Hf$_2$TiVSi$_4$ (space group Pmm2) by DFT-PBE => atomic volume 16.0 Å³ per atom
NiPdGeSi (space group Pm), biaxial ε$_∥$ = +1%, (100) plane by MACE-MPA-0 (machine-learned potential) => atomic volume 14.4 Å³ per atom
SnPtSe$_4$ (space group P$\bar{3}$m1) by r²SCAN+rVV10 => atomic volume 23.8 Å³ per atom
PbTiO2S (space group P4/mmm) by SevenNet-l3i5 (machine-learned potential) => atomic volume 15.6 Å³ per atom
WMo$_3$S$_4$Se$_4$ (space group P3m1), biaxial ε$_∥$ = +1%, (0001) plane by PBE+D3(BJ) => atomic volume 18.8 Å³ per atom
SnP (space group I4mm), -2% biaxial strain in the (001) plane by PET-MAD-S 1.6 (machine-learned potential) => atomic volume 21.7 Å³ per atom
tetragonal SnO by vdW-DF2 (remark: doubtful: it relaxed to a cell whose proportions differ from the given one's by over 8%) => atomic volume 22.3 Å³ per atom; vs measured: volume = 17.46 Å³/atom (diffraction)
TaNbS$_4$ (space group P$\bar{6}$m2), biaxial ε$_∥$ = +2.4%, (0001) plane by rVV10 => atomic volume 20.5 Å³ per atom
rock-salt TlCl by DFT-PBE => atomic volume 35.2 Å³ per atom; vs measured: TlCl (Pm-3m): volume = 29.68 Å³/atom (diffraction)
In3GaN3As (space group Pm), -1.2% uniaxial strain along [100] by DFT (LDA) => atomic volume 16.6 Å³ per atom
Bi4NO4I (space group C2/m) by DFT (LDA) => atomic volume 18.3 Å³ per atom
Mo (space group Im-3m), at 9 GPa by CHGNet 0.3.0 (machine-learned potential) => atomic volume 15.4 Å³ per atom; vs measured: Mo (Im-3m) at ambient pressure: volume = 15.59 Å³/atom (diffraction)
CdAg (space group Pm$\bar{3}$m) by DFT-PBEsol => atomic volume 18.1 Å³ per atom; vs measured: volume = 18.46 Å³/atom (diffraction)
AgCuBr$_2$ (space group P3m1), biaxial ε$_∥$ = +1%, (0001) plane by GFN1-xTB (tight binding) => atomic volume 28.0 Å³ per atom
NaLiMnF4 (space group P4_122) by PBE+U => atomic volume 13.0 Å³ per atom
cubic Ca$_2$Ge, biaxial ε$_∥$ = +3%, (001) plane by DFT-PBE => atomic volume 32.8 Å³ per atom; vs measured: unstrained Ca2Ge (P63mc): volume = 31.39 Å³/atom (diffraction)